Simulation summary

| Crystal | Space group | Case | Theory | Remark | Result | expt. |
|---|---|---|---|---|---|---|
| Co₃NiV₂ | Cmmm, no. 65 | at p = 2.5 GPa | DFT-r2SCAN | - | volume 10.8 Å³ per atom | - |
| MgAg2SiS4 | I-42m | - | DFT-PBEsol | - | calculated minimum direct energy gap 1.500 eV | - |
| Cd₃Te₅Zn₂ | I-4m2, no. 119 | - | DD-r2SCANH+SOC | - | calculated minimum direct energy gap 1.702 eV | Zn0.40Cd0.60Te (alloy, F-43m): band gap 1.84 eV (film, 4.5 K, exciton photoluminescence plus binding energy) |
| N₂NbZr | P4/mmm, no. 123 | - | rev-vdW-DF2 | doubtful: the cell and its end members may not have kept one structure | E_mix (ref. ZrN and NbN, both Fm-3m) 13.85 meV/atom | - |
| VW | R-3m | 4 + 4 superlattice | DFT-HSE06 | - | calculated band gap 0.00 eV | - |
| Al2S2ClBr | Cm | - | HSE06+D3 | - | lowest Γ-point phonon frequency excluding acoustic modes (imaginary reported as negative) 51.46 cm^-1 | - |
| Mg₃Se₄Zn | I-42m, no. 121 | - | DFT-HSE06 | - | calculated minimum direct energy gap 3.259 eV; directionally averaged hole effective mass (harmonic mean) 0.467 m_0 | - |
| Br₃FNa₄ | Pm-3m, no. 221 | - | SCAN+rVV10 | - | m_e* 0.38 m_0 | - |